Computed values

We ran DFT-PBEsol on a 2D form of PbFI (both in-plane lattice constants changed by -1.5%) and found that its E(ε) − E(0) is 3.108 meV/atom and its mean in-plane 2D stress (positive = tensile) is -0.951 N/m. When a 2D form of SnS2 (both in-plane lattice constants changed by +4%) is calculated with DFT-PBEsol, the E(ε) − E(0) is 30.77 meV/atom and the mean in-plane 2D stress (positive = tensile) is 3.071 N/m. When Ti4MnTl2 (I4/mcm) is calculated with DFT-PBE, the ΔEf is 0.0 eV per atom. When Al3As2Sb (P3m1) ((11-20) biaxial strain, ε = -4.5%) is calculated with DFT-PBE (remark: without LO-TO splitting), the top zone-centre optical mode is 386 cm^-1. When a 2D form of InSe (uniaxial ε = +1% along the shortest lattice translation) is calculated with DFT-PBE, the ionization potential (IP) is 5.5 eV. In experiments on GeZrO4 (I41/a), the volume is 10.41 Å³/atom (diffraction). We ran PW91 on GeZrO4 (Cmmm) and found that its atomic volume is 12 Å³/atom. Experimentally, SnO2 (tetragonal) has a band gap of 3.6 eV (bulk value). We ran GW (G₀W₀@LDA) on SnO2 (P42/nmc) and found that its calculated VBM–CBM gap is 2.2 eV. Experimentally, InGaO3 (β-Ga2O3 type, C2/m) has a band gap of 3.3 eV (approximate). We ran DFT (LDA) on InGaO3 (R3c) and found that its calculated lowest direct band-gap energy E_dir is 1.437 eV. When HfWCoSi2 (I-4m2) is calculated with r²SCAN+rVV10, the magnetization M is 0.4 μB/atom. As measured, AlAs (F-43m) at ambient pressure has a volume of 22.67 Å³/atom (diffraction). We ran MACE-MPA-0 (machine-learned potential) on AlAs (under an applied pressure of 2 GPa) and found that its atomic volume is 23 Å³/atom. We ran PBE+D3(BJ) on In2GaAlAs2P2 (Pmm2) (sheared by +4.5% between the [100] and [010] axes) and found that its directionally averaged hole effective mass (harmonic mean) is 0.165 mₑ. We ran PET-OMAD-S (machine-learned potential) on Na3AsSe4 (I-43m) and found that its isotropic aggregate VP is 2.828 km s⁻¹, its polycrystalline shear wave velocity is 1.248 km s⁻¹ and its Debye temperature derived from elastic moduli is 145.0 K. When Pt3Se4Te2 (P3m1) (-2% biaxial strain in the (0001) plane) is calculated with rev-vdW-DF2, the density of states within about 0.2 eV of the Fermi energy is 0.346 states/eV per atom, the E(ε) − E(0) is 9.065 meV/atom and the direction-averaged in-plane stress σip (positive for tension) is -3.284 GPa. In experiments on CoS2 (Pa-3), the saturation moment per atom is 0.28 μB (bulk, printed per Co atom). We ran LAK on pyrite CoS2 and found that its magnetization M is 0.3 μB/atom. When SrTiO3 (Pm-3m) (on the lattice of SrSnO3) is calculated with DFT-r2SCAN (remark: doubtful), the directionally averaged hole effective mass (harmonic mean) is 1.261 mₑ. We ran DFT-PBE on InAl2NAs2 (Imm2) and found that its ΔEf is -0.3 eV per atom.